Computed values

compound, symmetry, system, functional, remark, result, measured
hexagonal HCdOCl, P6₃mc, "neutral cadmium vacancy, simulation box of 32 atoms", RPBE, -, cell spin magnetic moment 2 μB; maximum local spin moment 0.330 μB, -
Sn2GeSi, R3m, "(11-20) surface, 8.5 Å film, hydrogen-capped", PW91, -, ionisation energy 4.6 eV, -
TaNb3N4, C2, -, AM05, doubtful, directionally averaged hole effective mass (harmonic mean) 0.823 m_e, -
rhombohedral Sc₂InGaO₆, R3, -, TPSS, -, formation energy per atom -2.7 eV per atom, -
MgAg₂, -, "(001)-cut slab, ~10 Å thick ({0001} of the parent hexagonal lattice)", DFT (PBEsol), -, lattice constant a 4.927 Å; unit-cell edge length b 8.802 Å; avg. NN distance r_NN 2.823 Å; thickness d from the bottommost to the topmost atom 7.370 Å, -
orthorhombic Pb₅S₄Se, Immm, "(010) slab, d_slab = 8.9 Å", revTPSS, -, electron affinity χ 3.5 eV, -
cubic LiIn, Pm3̄m, "(110) slab, d_slab = 14.2 Å", optB86b-vdW, -, electron work function 3.6 eV, -
alpha-quartz SiO2, P3221, "(0001) surface, 9.1 Å film", DFT (PBEsol), -, calculated band gap 3.7 eV, "bulk SiO2 (quartz, P3121): band gap 9.0 eV (approximate)"
AuAg, R-3m, -, DFT (PBE), -, cell volume per atom 18 Å^3/atom, -
rhombohedral Mg₃Al₂O₆, R3m, "neutral aluminum vacancy (6-fold site), 44-atom host supercell, chemical potentials taken from the elemental phases", RPBE, doubtful: it includes the strain energy of another functional's geometry, formation energy 10.3 eV, -
rhombohedral NiPt, R3̄m, -, PET-OMat-S (machine-learned potential), -, cell volume per atom 13 Å^3/atom, -
trigonal Ti₃CN₂, P3̄m1, "(101̄0) slab, d_slab = 10.4 Å", revPBE, doubtful: it includes the strain energy of another functional's geometry, surface energy σ 3.0 J/m2, -
WS2, P63/mmc, "sheet, 2 layers", DFT-LDA, -, electron affinity χ 4.2 eV, "WS2 (R3m): electron affinity 3.62 eV (film, 1 layer, inverse photoemission with UPS)"
beta-Sn, I41/amd, "(001) surface, 8.7 Å film", DFT-LDA, doubtful: it includes the strain energy of another functional's geometry, surface energy σ 0.7 J/m2, Sn (I41/amd): mean surface energy 0.68 J/m² (at the melting point)
diamond (C), -, "(111) slab, 6.2 Å film with H-terminated surfaces", AM05, -, ionisation energy 3.7 eV, -
BaCuB2O5, C2, "neutral O vacancy (site 1 of 3), 27-atom cell", DFT (PBE), -, cell spin magnetic moment 2.999 μB; maximum local spin moment 0.574 μB, -
tetragonal ZnCuF₄, I4/mcm, -, HSE06 hybrid DFT, -, maximum local spin moment 0.822 μB, -
hexagonal Ag₃In, P6̄m2, "(112̄0) slab, d_slab = 6.1 Å", r2SCAN+SOC, doubtful: it includes the strain energy of another functional's geometry, surface energy σ 0.7 J/m2, -
Na2LiNi3O6, P-1, "(001) surface, 12.4 Å film", PET-OMat-S (machine-learned potential), -, surface energy σ 0.6 J/m2, -
Ca2WMoO8, C2, "N substituting for O (site 1 of 4), 12.5% N", DFT (PBEsol), -, cell spin magnetic moment 1 μB; maximum local spin moment 0.247 μB, -
NaNO2, Imm2, "(100) surface, 7.1 Å film", PBE+D2, doubtful: it includes the strain energy of another functional's geometry, surface energy σ 0.3 J/m2, -
trigonal La₃YO₆, P3m1, "oxygen-site nitrogen (site 3 of 6), 1-in-18 replacement", WC, -, cell spin magnetic moment 1 μB; maximum local spin moment 0.687 μB, -
trigonal MgZn₂S₃, P3m1, "neutral sulfur vacancy (next to 4 Zn), 24-atom host supercell, chemical potentials taken from the elemental phases", PBEsol+D3(BJ), doubtful: it includes the strain energy of another functional's geometry, formation energy 4.2 eV, -
monoclinic HfZrO₄, P2₁/m, "(010) slab, d_slab = 5.4 Å", HSE06@PBE, -, electron affinity χ 2.0 eV, -
β-AlGaO₃, -, -, TPSS, -, electron effective mass 0.30 m_e, -
rocksalt AlAs, Fm3̄m, -, PBE+D3(BJ), -, cell volume per atom 18 Å^3/atom, AlAs (F-43m): volume 22.67 Å³/atom (diffraction)
rhombohedral GeBi₂I₂, R3̄m, "atomically thin sheet, 1-layer-thick film", PBE+D3(BJ), doubtful, density of states N(E) averaged over approximately E_F ± 0.2 eV 0.031 states/eV per atom, -
monoclinic ZrSn₂Se₆, C2/m, "atomically thin sheet, N = 2 layers", HSE03, -, calculated band gap 0.7 eV, -
tetragonal Ca₃Hg₂, P4/mbm, "(100) slab, d_slab = 8.4 Å", DFT (PBEsol), -, avg. NN distance r_NN 3.087 Å; distance between the top and bottom atomic planes of the slab 6.678 Å; shortest interatomic distance 3.051 Å, -
trigonal Sc₃In₂Ga₃BAl₃N₁₂, P3, -, r2SCAN meta-GGA, -, crystallographic density D_x 4.845 g/cm^3; avg. NN distance r_NN 1.896 Å; lattice constant a 5.623 Å; c 10.43 Å; mean interatomic distance between gallium and its 4 nearest neighbouring atoms 1.960 Å; mean interatomic distance between indium and its 4 nearest neighbouring atoms 2.169 Å, -
orthorhombic IrCoPd₂As₂, Pmn2₁, "palladium-site nickel (13-fold site), x_Ni = 12.5%", DFT (PBE), -, lattice constant a 3.768 Å; unit-cell edge length b 6.596 Å; c 7.087 Å; average distance from the dopant site to its 13 nearest neighbors 2.845 Å; relative change in volume per atom -1.157 %, -
α-SnO, P4/nmm, "atomically thin sheet, N = 3 layers", vdW-DF, -, calculated direct band gap 2.003 eV, bulk SnO (P4/nmm): smallest direct gap 2.27 eV